First-principles data

PbGeTe4 (I422, no. 97) was studied in GGA-PBEsol, where its formation energy equals -0.03 eV per atom. Within PET-OMat-S (machine-learned potential), the calcium iridium copper nitride Ca2IrCuN2 (Pmmm, no. 47) is found to have a shear modulus (Hill average) of 49.47 GPa, a Young's modulus (Hill average) of 128.0 GPa, a Poisson's ratio (Hill average) of 0.294, a longitudinal speed of sound in a polycrystal of 5.234 km/s, a transverse speed of sound in a polycrystal of 2.826 km/s and an elastic Debye temperature of 370.7 K. Within HSE, the Pt-Au-Cu compound Pt2AuCu5 (I4/mmm, no. 139) is found to have a volume of 13.6 Å³ per atom. YRhS (F-43m) was studied in RPA@r2SCAN, where its formation energy equals -1.10 eV per atom. MgSn3S2Se2 (R-3m) was studied in BEEF-vdW (remark: doubtful: it includes the strain energy of another functional's geometry), where its formation energy equals -0.65 eV per atom. the bismuth tungsten oxide Bi2WO6 (Aea2, no. 41) (pressure: 4 GPa) was studied in r²SCAN, where its lattice constant a equals 5.448 Å, its lattice constant b equals 16.16 Å, its lattice constant c equals 5.430 Å, its density equals 9.692 g/cm³, its mean distance to the nearest neighbour equals 1.986 Å and its longest distance from W to its first shell of neighbours equals 1.864 Å. In experiments on Bi2WO6 (Aea2), a = 5.461 Å (nanostructure, powder XRD, on the paper's own axes). In experiments on Bi2WO6 (Pca21) at ambient pressure, the density is 9.5 g/cm³. the calcium cadmium zinc selenide CaCdZn5Se7 (R3m, no. 160) was studied in r²SCAN, where its volume equals 25.0 Å³ per atom. Within DFT-LDA, Cd8SSe7 (P3m1) is found to have a volume of 27.1 Å³ per atom. Within HSE, Fr2CuCl5 (P4/mmm) is found to have a volume of 35.6 Å³ per atom. the Pd-Au-Sn compound Pd4AuSn (C2/m, no. 12) (ε_[001] = -1.5%, uniaxial) was studied in SOGGA, where its theoretical band gap equals 0.00 eV. Fr2CuAgTiS4 (C222) was studied in GGA-PBEsol, where its volume equals 26.0 Å³ per atom. the Ba-Au-Sn compound BaAu2Sn (R-3m, no. 166) was studied in r²SCAN, where its lattice constant a equals 4.755 Å, its lattice constant c equals 17.11 Å, its density equals 9.666 g/cm³ and its mean distance to the nearest neighbour equals 2.998 Å. Within DD-r2SCANH, SbNO (Cc, no. 9) is found to have a theoretical band gap of 3.69 eV. CdZn4S4Te (R3m, no. 160) was studied in TASK, where its theoretical band gap equals 1.53 eV. Within DFT-LDA, the magnesium cadmium zinc selenide MgCdZn5Se7 (R3m, no. 160) is found to have a formation energy of -0.64 eV per atom. the rubidium lithium tungsten oxide RbLiWO4 (I-4, no. 82) (ε = -3.6% along [001], all other strain components zero) was studied in HSE, where its lowest optical phonon at the zone centre (negative if imaginary) equals 78.23 cm⁻¹. the cobalt platinum boride CoPtB2 (Amm2, no. 38) was studied in GGA-PBEsol, where its bulk modulus equals 305 GPa. the magnesium lutetium aluminum oxide MgLuAlO4 (Imma, no. 74) was studied in GGA-PBEsol, where its shear modulus (Hill average) equals 76.86 GPa, its Young's modulus (Hill average) equals 196.9 GPa, its Poisson's ratio (Hill average) equals 0.281, its longitudinal speed of sound in a polycrystal equals 6.496 km/s and its transverse speed of sound in a polycrystal equals 3.583 km/s. MgAs2 (I4122) (at 3 GPa) was studied in r²SCAN, where its theoretical smallest direct gap equals 1.222 eV. the lanthanum ruthenium phosphide LaRuP (P63/mmc, no. 194) was studied in r²SCAN, where its density equals 7.265 g/cm³, its mean distance to the nearest neighbour equals 2.627 Å, its lattice constant a equals 4.058 Å, its lattice constant c equals 8.685 Å and its mean distance from the Ru site to its 3 nearest neighbours equals 2.343 Å. Within GGA-PBEsol, the indium aluminum antimonide In2AlSb3 (Imm2, no. 44) (remark: without LO-TO splitting) is found to have a highest zone-center phonon of 299 cm⁻¹. HgGaAlTeS2Se (P1, no. 1) was studied in GGA-PBEsol, where its volume equals 25.3 Å³ per atom. Within N12, Zn3V2O8 (Cmce) is found to have a formation energy of -1.90 eV per atom. L12 CrPt3 (Pm-3m, no. 221) was studied in r2SCAN+SOC, where its magnetic moment equals 0.76 μB per atom. In experiments on it, the saturation moment per atom is 0.63 μB (spontaneous magnetization).